DFT results

Crystal; Space group; Functional; Volume [Å³/atom]; measured
Ce-Rh compound CeRh3; Pm-3m; DFT-LDA; 15.6; volume = 16.28 Å³/atom (diffraction)